Calculated properties

r²SCAN+rVV10 run on Rb2PdI2Br4 [I4/mmm] finished: volume = 33.2 Å³ per atom [lab value: volume 35.45 Å³/atom (diffraction)]
r²SCAN run on ZrCCl8 [P-1] finished: energy of formation = -1.14 eV per atom
r²SCAN run on magnesium indium selenide [I-42m] finished: electronic permittivity = 6.07
HSE run on Fe3TiO6 [P1] finished: band gap by HSE06 = 1.31 eV
r²SCAN+rVV10 run on SnOsS [P21/c] finished: density = 10.36 g/cm³, energy above competing phases = 227 meV/atom, cohesive energy = 5.17 eV/atom
r²SCAN+U run on BaMnI4 [I41/amd] finished: density = 3.96 g/cm³, energy above competing phases = 45 meV/atom
r²SCAN+D4 run on Ag3AsSe3 [R3c] finished: volume = 23.2 Å³ per atom [lab value: volume 23.06 Å³/atom (diffraction)]
GGA-PBE run on CaY2Se4 [I-42d] finished: bulk modulus = 54 GPa
r²SCAN+rVV10 run on MnOF [P21/m] finished: largest atomic moment = 3.24 μB, magnetisation = 0.00 T, lead of parallel spins over the best other order = -52 meV per magnetic atom
GGA-PBE run on KMn2F7 [C2/c] finished: energy of formation = -2.56 eV per atom
r²SCAN run on RbKLuTaO5 [P4/nmm] finished: energy of formation = -2.88 eV per atom
r²SCAN run on Na3Pd6Tl2 [Pmm2] finished: density = 7.19 g/cm³, energy above competing phases = 105 meV/atom, states at Fermi level = 0.32 per eV per atom
r²SCAN+D4 run on trifluorophosphine oxide [P-3m1] finished: density = 2.41 g/cm³, energy above competing phases = -21 meV/atom [lab value: POF3 (phase not stated): density 1.7 g/cm³ (at the melting point)]
HSE run on Te2Se [P1] finished: theoretical least direct gap = 0.33 eV
r²SCAN+U run on Co3F4 [Fd-3m] finished: energy of formation = -1.52 eV per atom
r²SCAN run on Na4LiAu3O4 [Pmn21] finished: net moment = 0.00 μB per atom